Calculated properties

Within HSE06, AlHf7C2N2 [Pmm2] (remark: doubtful: it includes the strain energy of another functional's geometry) is found to have an E_form of -0.89 eV/atom.
BeTe [F-43m] (+4.5% shear strain between [110] and [001]) was studied in HSE06, where its calculated VBM–CBM gap equals 2.41 eV. Experimentally, unstrained BeTe (zincblende, F-43m) has a band gap of 2.7 eV.